La3Hg (space group #139) by DFT-PBEsol → E_form -0.25 eV atom⁻¹
In2PN (space group #115) by DFT-PBE → E_form 0.09 eV atom⁻¹
Au2NiSn3 (space group R-3c) by SevenNet-0 (machine-learned potential) → E_form -0.17 eV atom⁻¹
ordered W0.5Mo0.5SeTe (space group #187) by optB88-vdW → E_form -0.31 eV atom⁻¹
AlGaO3 (space group R32) by DFT-PBEsol → E_form -2.51 eV atom⁻¹
ordered In0.4Ga0.6As (space group #160) by PW91 → E_form -0.30 eV atom⁻¹
Pt2Ga (space group #189) by DFT (r2SCAN) → E_form -0.49 eV atom⁻¹
TaRuCoTi (space group P4mm) by DFT-PBE → E_form -0.40 eV atom⁻¹
CrVHfN3 (space group #107) by MACE-MPA-0 (machine-learned potential) → E_form -1.12 eV atom⁻¹
V6Ni16Si7 G-phase by DFT-PBE → E_form -0.47 eV atom⁻¹
HfNbSi2 (space group #59) by MACE-MPA-0 (machine-learned potential) → E_form -0.42 eV atom⁻¹
InGaAlAs3 (space group #44) by DFT-PBEsol → E_form -0.30 eV atom⁻¹
WRe2O9 (space group #123) by DFT-PBEsol → E_form -1.84 eV atom⁻¹
AsPF10 (space group #2) by PBE+D3 (remark: doubtful: it includes the strain energy of another functional's geometry) → E_form -2.20 eV atom⁻¹
Ti6IrCu (space group #200) by MACE-MPA-0 (machine-learned potential) → E_form -0.31 eV atom⁻¹
TiSi2N4 (space group #122) by MACE-MPA-0 (machine-learned potential) → E_form -1.07 eV atom⁻¹
ScCrGe (space group #62) by DFT-PBE → E_form -0.47 eV atom⁻¹
SmCo2ZnGa (space group #129) by DFT-PBE → E_form -0.26 eV atom⁻¹
strontium disilicide (SrSi2) (space group #191) by PET-OMAD-S (machine-learned potential) → E_form -0.41 eV atom⁻¹; vs experiment: SrSi2 (I41/amd): formation enthalpy -120.9 kJ/mol (298 K, Knudsen effusion mass spectrometry and weight loss)
HgInS2 (space group #194) by DFT-PBEsol → E_form -0.33 eV atom⁻¹
ordered CdSe0.5Te0.5 (space group #115) by PBE+D3(BJ) → E_form -0.43 eV atom⁻¹
selenium monosulfide (SeS) (space group #1), P1 order with 33% unlike pairs by optB86b-vdW (remark: doubtful: it includes the strain energy of another functional's geometry) → E_form -0.04 eV atom⁻¹
NiAl (space group R-3m) by revPBE → E_form -0.41 eV atom⁻¹; vs experiment: NiAl (Pm-3m): formation enthalpy -133 kJ/mol (give or take 0.018, at room temperature, by solution calorimetry)
Hf2CrN3 (space group #139) by PET-OMat-S (machine-learned potential) → E_form -1.37 eV atom⁻¹